* Cd4SSeTe2 (space group Pmm2): r2SCAN calculated band gap 0.0 eV
* InCuSiTe4 (space group I-4): B3LYP calculated band gap 2.0 eV
* Ga2Al3P5 (space group Imm2), on the lattice of Ga2Al3As5: v2-sregTM calculated band gap 1.8 eV
* In2AlGaS6 (indium aluminum gallium sulfide) (space group P1), using the In2AlGaSe6 cell parameters: DD-PBE0 calculated band gap 3.0 eV
* AlGa3As2Sb2 (space group R3m), +1% uniaxial deformation along [1-100]: r2SCAN calculated band gap 0.0 eV
* Mg-Cd compound MgCd (space group P4/mmm), using the PdCd cell parameters: HSE06 calculated band gap 0.0 eV
* BaNi2As2 (space group P-3m1): TM calculated band gap 0.0 eV [measured: BaNi2As2 (phase not stated): band gap = 0 eV (a metal, no gap)]
* CsKS (space group F-43m): HSE06 calculated band gap 2.9 eV
* V4GaGe (space group P4/mmm), +2% biaxial strain in the (001) plane: HSE06 calculated band gap 0.0 eV
* Si2Se (space group Cmcm), at 2 GPa: v2-sregTM calculated band gap 0.0 eV
* InAlSe2 (indium aluminum selenide) (space group C2/m): HSE06 calculated band gap 0.0 eV
* Sc-Ir-Au compound Sc4IrAu (space group P4/mmm): HSE06 calculated band gap 0.0 eV
* PbSi2CGe2 (space group P3m1), (11-20) biaxial strain, ε = +1%: PBEsol calculated band gap 0.0 eV
* LaNiO3 (lanthanum nickel oxide) (space group Imma), shear strain of +1.5% between the [010] and [001] directions: HSE06 calculated band gap 0.0 eV [measured: unstrained LaNiO3 (R-3c): band gap = 0 eV (a metal, no gap)]
* Mo-Pt-Ni compound Mo2PtNi (space group Pmm2), using the Mo2PtAg cell parameters: PBEsol calculated band gap 0.0 eV
* AgK3Rb2O2Te (space group Pmm2), (100) biaxial strain, ε = +1%: HSE06 calculated band gap 2.6 eV
* MoSnS2Se2 (space group P-6m2): HSE06 calculated band gap 0.5 eV
* LaInS2 (lanthanum indium sulfide) (space group R-3m): HSE12 calculated band gap 0.8 eV
* Ta2GaB (tantalum gallium boride) (space group Cm): HSE06 calculated band gap 0.0 eV
* RbBa2TaO5 (rubidium barium tantalum oxide) (space group Immm), (010) biaxial strain, ε = -0.8%: TASK calculated band gap 4.6 eV
* ZnS (zinc sulfide) (space group R3m): LDA calculated band gap 1.8 eV [measured: ZnS (phase not stated): band gap = 3.8 eV (direct)]
* PTeS2 (space group P1): HISS calculated band gap 1.9 eV
* Nb-Sn-Pb compound Nb10SnPb (space group C2/m), uniaxial ε_[100] = -2.25%, ε⊥ = 0: r2SCAN calculated band gap 0.0 eV
* B3 AlSb, +2% equibiaxial strain in (111), other strain components zero: TASK calculated band gap 2.0 eV [measured: unstrained AlSb (zincblende, F-43m): band gap = 1.6 eV (0 K)]